FeB3N4 (P-6m2)
functional: GFN1-xTB (tight binding)
c33: 18.66 GPa
c44: 0.87 GPa

wurtzite H4NF
functional: DFT-PBEsol
c33: 43.85 GPa
c44: 5.55 GPa
Poisson's ratio (Hill): 0.410
polycrystalline longitudinal sound velocity: 6.356 km s⁻¹
speed of sound (shear waves, polycrystal): 2.481 km s⁻¹
elastic Debye temperature θD: 388.8 K

quartz-type germanium(IV) oxide
functional: DFT-r2SCAN
c33: 111.3 GPa
c44: 34.63 GPa
Poisson's ratio (Hill): 0.231
polycrystalline longitudinal sound velocity: 4.263 km s⁻¹
speed of sound (shear waves, polycrystal): 2.523 km s⁻¹
elastic Debye temperature θD: 348.7 K
observed: C33 118.8 GPa (single crystal, Brillouin scattering), C44 37 GPa (single crystal, Brillouin scattering), longitudinal speed of sound 4.1 km/s (α-quartz, polycrystal), transverse speed of sound 2.55 km/s (α-quartz, polycrystal); GeO2 (amorphous): Poisson's ratio 0.21, Debye temperature 307 K (from elastic constants, sound velocities)

Cu2InAlO4 (P-3m1)
functional: DFT-r2SCAN
c33: 465.7 GPa
c44: 27.44 GPa
Poisson's ratio (Hill): 0.351
polycrystalline longitudinal sound velocity: 6.216 km s⁻¹
speed of sound (shear waves, polycrystal): 2.980 km s⁻¹
elastic Debye temperature θD: 438.8 K

HfSi4C5 (P3m1)
functional: GFN1-xTB (tight binding)
c33: 345.9 GPa
c44: 8.37 GPa

boron nitride (BN) (P-6m2), initial space group P-6m2
functional: GFN1-xTB (tight binding)
c33: 9.97 GPa
c44: 0.37 GPa
Poisson's ratio (Hill): 0.240
observed: BN (cubic, F-43m): Poisson's ratio 0.12